Simulation summary

crystal & symmetry & case & functional & remark & result & observed \\
\hline
KSrAs & P4/nmm & - & LDA & without LO-TO splitting & highest zone-center phonon frequency 166 cm-1 & - \\
Nb$_{5}$Se$_{4}$ & I4/m & - & SevenNet-l3i5 (machine-learned potential) & - & elastic constant C44 44.79 GPa; Poisson's ratio (Hill average) 0.352; longitudinal speed of sound in a polycrystal 4.208 km/s; transverse speed of sound in a polycrystal 2.009 km/s; elastic Debye temperature 251.1 K & Debye temperature 298 K (polycrystal, calorimetric, low-temperature heat capacity) \\
γ-glycine (C2H5NO2) & P31 & at 2 GPa & HSE06+D3 & - & lattice constant a 6.808 Å; lattice constant c 5.395 Å; density 1.727 g/cm³; mean distance to the nearest neighbour 1.117 Å; shortest distance from H to its first shell of neighbours 1.032 Å; longest distance from H to its first shell of neighbours 1.089 Å & C2H5NO2 (P31) at ambient pressure: a = 6.982, c = 5.475 Å (100 K, diffraction) \\
SnTe$_{3}$ & P4/nmm & - & LDA & - & bulk modulus 54 GPa & - \\
In7P2As4Sb & R3m & - & PBEsol & - & formation energy -0.2 eV/atom & - \\
Mo4S7Te & P3m1 & - & r2SCAN+D3(BJ) & - & shear modulus (Hill average) 39.98 GPa; Young's modulus (Hill average) 97.30 GPa; elastic constant C11 218.8 GPa; elastic constant C12 53.65 GPa; elastic constant C13 11.18 GPa; elastic constant C33 53.97 GPa & - \\
NbMoMgC & P-3m1 & - & PBEsol & without LO-TO splitting & highest zone-center phonon frequency 668 cm-1 & - \\
Zr$_{4}$SnS$_{10}$ & C2/m & in the unit cell of Zr$_{4}$SnSe$_{10}$ & r2SCAN+D3(BJ) & - & theoretical band gap 1.1 eV & - \\
TaCoPtAl & F-43m & - & r²SCAN & - & formation energy -0.6 eV/atom & - \\
Cr$_{3}$Mo$_{3}$Sn$_{2}$ & R$\bar{3}$ & - & SevenNet-l3i5 (machine-learned potential) & - & lowest optical phonon at the zone centre (negative if imaginary) 61.89 cm⁻¹ & - \\
AuAlGeSe4 & I-4 & - & LDA & - & theoretical smallest direct gap 0.740 eV & - \\
NbSi$_{7}$C$_{3}$Ge$_{5}$ & R3m & - & PET-MAD-S 1.6 (machine-learned potential) & - & bulk modulus 107 GPa & - \\
CsK2InBr4 & I4/mmm & at 2 GPa & r2SCAN-L & - & hole mass (harmonic mean over directions) 0.426 m_e & - \\
Tl2ZnSnSe4 & I-42m & - & PBEsol & - & formation energy -0.4 eV/atom & - \\
Ag$_{2}$SnCl$_{6}$ & R$\bar{3}$ & - & PET-MAD-S 1.6+D3(BJ) (machine-learned potential) & - & shear modulus (Hill average) 9.37 GPa; Young's modulus (Hill average) 24.31 GPa; elastic constant C11 40.81 GPa; elastic constant C12 21.31 GPa; elastic constant C13 8.46 GPa; elastic constant C33 28.57 GPa & - \\
UNiGa & P$\bar{6}$2m & - & PBEsol & - & transverse speed of sound in a polycrystal 2.012 km/s; elastic Debye temperature 265.5 K & Debye temperature 290 K (single crystal, calorimetric, specific heat) \\
ordered CrSeCl$_{0.5}$I$_{0.5}$ & Pmm2 & +3% (001) biaxial strain & LDA & - & largest spin moment on one atom 2.921 μB & - \\
Hf2NbSn & Cmcm & - & r2SCAN+SOC & - & theoretical band gap 0.0 eV & - \\
C$_{3}$H$_{9}$BrSn & P2$_{1}$/m & - & rVV10 & - & volume 12 Å³/atom & - \\
MgBeSnPbAs4 & C2 & - & SOGGA11-X & - & theoretical band gap 2.3 eV & - \\
C$_{8}$H$_{18}$N$_{2}$O$_{4}$ & C2/m & pressurized to 1.5 GPa & PET-OMat-S+D3(BJ) (machine-learned potential) & without LO-TO splitting & highest zone-center phonon frequency 3088 cm-1 & - \\
ordered Ti$_{2}$Te$_{2.5}$S$_{0.5}$ & C2/m & in the unit cell of Zr$_{4}$Te$_{5}$S & PBEsol & - & theoretical band gap 0.0 eV & - \\
SO$_{2}$ (sulphur dioxide) & Aea2 & - & G0W0+BSE & - & binding energy of the lowest direct exciton 4.114 eV; energy of the lowest bright exciton 3.528 eV; refractive index at 589 nm with excitons 1.516 & SO2 (Aea2): refractive index 1.48 (film, at 670 nm, 85 K, two-angle laser interferometry) \\
C$_{5}$FeO$_{5}$ & C2/c & pressurized to 0.5 GPa & HSE06+D3 & - & theoretical band gap 4.8 eV & - \\
Sc$_{2}$BiSbSe$_{6}$ & Cm & [001], [010] shear strain component = +1.5% & r2SCAN+D3(BJ) & - & energy relative to the unstrained cell 0.588 meV/atom; shear stress 0.485 GPa & - \\
MgAl$_{2}$P$_{2}$ & P6$_{3}$/mmc & in the unit cell of MgIn$_{2}$P$_{2}$ & PET-OMAD-S (machine-learned potential) & - & bulk modulus 38 GPa & - \\
Mn$_{3}$CoGa$_{4}$ & P4/mmm & - & rev-vdW-DF2+SOC & - & density of states within about 0.2 eV of the Fermi level 0.471 states/eV per atom; largest spin moment on one atom 2.398 μB; largest orbital moment on one atom, in size 0.025 μB & - \\
rock-salt ThN & Fm-3m & - & rVV10 & - & theoretical band gap 0.0 eV & - \\
Ti$_{2}$W$_{7}$ & P$\bar{3}$m1 & uniaxial strain ∥ [1$\bar{1}$00]: +3.6% & r²SCAN & - & lattice constant a 4.590 Å; lattice constant c 8.134 Å; density 15.90 g/cm³; mean distance to the nearest neighbour 2.677 Å; shortest distance from Ti to its first shell of neighbours 2.709 Å; longest distance from Ti to its first shell of neighbours 3.211 Å & - \\
PbZn3Se3Te & Pmm2 & - & PBEsol & - & volume 27 Å³/atom & - \\
ordered Y$_{2}$Te$_{0.75}$Se$_{0.25}$ & Amm2 & - & HISS & - & theoretical band gap 0.0 eV & - \\
C$_{12}$H$_{24}$N$_{2}$Se$_{2}$ & P$\bar{1}$ & - & evGW@r2SCAN & - & theoretical band gap 4.7 eV & - \\